Computed values

## monoclinic B2PN (space group Cm, No. 8)
GW (G0W0@PBE) results
calculated VBM–CBM gap: 2.80 eV

## tetragonal W2Nb (space group I4/mmm, No. 139)
PET-MAD-S 1.6 (machine-learned potential) results
average volume per atom: 16.6 Å³/atom

## orthorhombic GaInNAs (space group Pmc21, No. 26)
PET-OMat-S (machine-learned potential) results
v_L (polycrystal): 4.500 km s⁻¹
isotropic aggregate V_S: 2.291 km s⁻¹
elastic Debye temperature θ_D: 285.1 K

## cubic Ca3AsCl3 (space group Pm-3m, No. 221), selenium on the chlorine site, 1/12 substitution
DFT-r2SCAN results
substitutional energy: 2.47 eV

## trigonal Ti3Ga2Be (space group P-3m1, No. 164)
DFT-PBEsol results
remark: doubtful: the cell and its end members may not have kept one structure
ΔH_mix relative to BeTi (Pm-3m) and GaTi (Pm-3m): 6.095 meV atom⁻¹

## tetragonal Ga2Sc3N5 (space group I4/mmm, No. 139), (110) face, film 4.4 angstroms in thickness
DFT-PBEsol results
surface energy γ: 1.10 J/m2

## monoclinic TaSbNbVO10 (space group Pm, No. 6)
DFT-PBEsol results
average volume per atom: 15.4 Å³/atom

## MnCr2O4 (space group F-43m)
HSEsol results
calculated widest DOS gap near the Fermi level E_F: 3.586 eV
calculated electronic gap between occupied and empty levels: 3.586 eV
largest local magnetic moment (spin contribution): 3.994 μ_B
experiment: MnCr2O4 (Fd-3m): band gap 2.5 eV (single crystal, 10 K, optical conductivity onset from reflectivity)